First-principles data

Q: What does rev-vdW-DF2 give for the (11-20) surface plane of ordered AlP0.2As0.8 (R3m, no. 160) (film thickness 6.0 Å)?
A: The computed Eg^dir is 0.394 eV.

Task: estimate the r²SCAN result for a two-dimensional structure of 4Hb-TaSe2 (P6_3/mmc, no. 194) (2L).
Answer: N(E) within ~0.2 eV of EF 0.636 states/eV per atom

Task: estimate the GGA-PBEsol result for the (11-20) surface of wurtzite GaN (P63mc) (11.1 Å film).
Answer: surface energy γ 1.87 J/m^2

Q: What does GGA-PBE give for a Zn_Al center (site 2 of 3) in ReAl6 (Cmcm, no. 63) (on 1 of 24 sublattice sites)?
A: The a-axis lattice constant is 7.634 Å, the lattice constant b is 6.628 Å, the c is 9.053 Å, the average distance from the impurity site to the 11 nearest atoms is 2.811 Å and the relative change in mean atomic volume is -0.078 %.

Task: estimate the r²SCAN result for ordered Mg0.5Cd0.5S (R-3m, no. 166).
Answer: a-axis lattice constant 3.773 Å and c 18.51 Å

Experiment gives K2PtBr6 (Fm-3m) a volume of 30.80 Å³/atom (diffraction).
Q: What does GGA-PBE give for antifluorite K2PtBr6?
A: The volume is 32.8 Å³/atom.

Q: What does PBE+D3 give for a two-dimensional structure of CdSnS2 (R3m, no. 160) (1L nanosheet) (remark: doubtful)?
A: The CBM depth below vacuum is 4.44 eV.

Task: estimate the GGA-PBEsol result for the (001) surface plane of Li2Pt3B (P4_332, no. 212) (film thickness 10.1 Å).
Answer: N(E) within ~0.2 eV of EF 0.268 states/eV per atom

Task: estimate the GGA-PBEsol result for SnGe2O6 (C2/c, no. 15).
Answer: volume 13.4 Å³/atom

Task: estimate the GGA-PBE result for a neutral Va_Ge center (next to 3 Ge and 1 Si) in ordered Sn0.375Si0.125Ge0.5 (P3m1, no. 156) (32 atoms per supercell).
Answer: N(E) within ~0.4 eV of EF 0.256 states/eV per atom

Q: What does RPBE give for NiAgCu4 (Cm)?
A: The N(E) within ~0.2 eV of EF is 0.433 states/eV per atom.

Task: estimate the LDA result for the (100) surface plane of Mg2SnSiN4 (I-4, no. 82) (film thickness 4.7 Å) (remark: doubtful: it includes the strain energy of another functional's geometry).
Answer: surface energy γ 1.77 J/m^2

Q: What does r²SCAN give for the (110) surface plane of Heusler VMn2Al (film thickness 8.1 Å) (remark: doubtful)?
A: The net spin moment is 1.20 μB per atom.

Task: estimate the PW91 result for NiAg (P4/mmm, no. 123) (remark: doubtful: it includes the strain energy of another functional's geometry).
Answer: alloy formation energy referenced to the Fm-3m phases of nickel and silver 329.7 meV/atom

In experiments on bulk SiO2 (P42/mnm), the optical gap is 8.75 eV (single crystal, 290 K, optical absorption threshold).
Q: What does HSE give for the (110) surface plane of stishovite (SiO2) (film thickness 9.0 Å)?
A: The computed energy band gap is 5.23 eV.

Q: What does LDA give for Ga2AlInO6 (R3, no. 146) (remark: doubtful: it includes the strain energy of another functional's geometry)?
A: The E_mix (ref. GaAlO3 and GaInO3, both R-3) is 25.70 meV/atom.

Q: What does GGA-PBEsol give for a neutral Ta_Sc center in ScTaO4 (Pc, no. 7) (24 atoms per supercell)?
A: The computed largest gap near EF is 2.795 eV and the computed energy gap between occupied and unoccupied states is 0.000 eV.

Task: estimate the r2SCAN+rVV10 result for Ag2Ta2S3Te3 (Amm2, no. 38).
Answer: N(E) within ~0.4 eV of EF 0.154 states/eV per atom

Q: What does HSE03 give for a two-dimensional structure of BAs (P6_3/mmc, no. 194) (2L)?
A: The CBM depth below vacuum is 4.68 eV.

Q: What does PET-OMat-S (machine-learned potential) give for ordered W0.75Mo0.25N (Pmn2_1, no. 31)?
A: The bulk modulus is 357 GPa.

Q: What does HSE give for ordered Sn0.2Si0.8C (P3m1, no. 156)?
A: The computed largest gap near EF is 1.359 eV and the computed energy gap between occupied and unoccupied states is 1.359 eV.

Q: What does GGA-PBE give for LiSbSe2 (P2_1/m, no. 11)?
A: The average nearest-neighbor distance for selenium atoms is 2.615 Å.

In experiments on Au (Fm-3m), the mean surface energy is 1.35 J/m² (solid-vapor).
Task: estimate the EAM (force field) result for the (001) surface plane of body-centered cubic Au (film thickness 8.3 Å).
Answer: surface energy γ 0.71 J/m^2

Q: What does PET-OMat-S (machine-learned potential) give for Li2TaNbO6 (R3, no. 146)?
A: The Voigt–Reuss–Hill shear modulus is 67.98 GPa, the Young's modulus E in the Hill approximation is 170.2 GPa, the E_mix (ref. LiTaO3 and LiNbO3, both R3c) is 2.717 meV/atom, the Poisson's ratio from the Hill-averaged bulk and shear moduli is 0.252, the aggregate compressional wave velocity VP is 5.930 km/s and the S-wave velocity of the polycrystalline material is 3.415 km/s.